DFT results

1. CoPdZn2 (space group P4/mmm): DFT (r2SCAN) compression modulus 152 GPa
2. BaC3P3O9NH10 (space group P-1): DFT (r2SCAN) compression modulus 36 GPa
3. Cr6TcOs (space group Pm-3): DFT (r2SCAN) compression modulus 192 GPa
4. lanthanum rhodium oxide (LaRhO3) (space group Pnma): r2SCAN+rVV10 compression modulus 197 GPa
5. AgCu2SbS4 (space group I-42m): DFT (r2SCAN) compression modulus 69 GPa
6. Ca4MgFe8O17 (space group C2): r2SCAN+U compression modulus 154 GPa
7. Zn4Ge5As6Po (space group F-43m): DFT (r2SCAN) compression modulus 64 GPa
8. Pt2FeGa (space group I4/mmm): DFT (r2SCAN) compression modulus 210 GPa
9. BaMnO2 (space group Imma): DFT (r2SCAN) compression modulus 82 GPa
10. Sn2Sb2Te5 (space group C2/m): r2SCAN+rVV10 compression modulus 37 GPa
11. Co2Rh4Be2Al3 (space group I4/mmm): DFT (r2SCAN) compression modulus 207 GPa
12. BaU2O6 (space group Pbcn): r2SCAN+U compression modulus 77 GPa
13. CuRu2O6 (space group Pbcn): r2SCAN+U compression modulus 159 GPa
14. trizinc diphosphate (Zn3(PO4)2) (space group P-1): DFT (r2SCAN) compression modulus 93 GPa
15. Cr2Nb3O10 (space group P4_2/mnm): r2SCAN+U compression modulus 234 GPa
16. CaIrO3-type magnesium metagermanate: DFT (r2SCAN) compression modulus 190 GPa; vs experiment: MgGeO3 (ilmenite, R-3): bulk modulus = 195 GPa